formula; space group; system; functional; ionization potential [eV]; measured
C20H28N4NiO14; No. 2; (0 0 1) facet, H termination above H (out of CHO), HN (out of H2N), H (out of H2N), C, CO (out of CHO), H, H and C, from the bulk band edges; HSE06; 5.36; -
SrRuO3; No. 12; (1 0 0) facet, O termination above Sr, from the bulk band edges; r2SCAN; 4.02; -
tetragonal zircon BiVO4; I41/amd; (100) surface, ending in O over BiVO2, from the bulk band edges; r2SCAN; 7.65; -
AgAuP3; No. 12; (1 1 1) facet, a half layer of Ag termination above P, from the bulk band edges; HSE06; 5.14; -
Ca4GeSi; No. 166; (01-15) facet, Ca termination above Ge, from the bulk band edges; r2SCAN; 3.53; -
GeSe2; Fdd2; (010) surface, ending in Se over Se and Ge, from the bulk band edges; r2SCAN+rVV10; 6.01; -
Ta3N5; Cmcm; (100) surface, ending in Ta3N5 over Ta3N5, from the bulk band edges; r2SCAN; 5.63; Ta3N5 (orthorhombic, Cmcm): ionisation energy = 6.2 eV (nanostructure, UPS)
RbBaTaS4; Pnma; (001) surface, ending in Ba over 2 S, from the bulk band edges; r2SCAN+rVV10; 5.01; -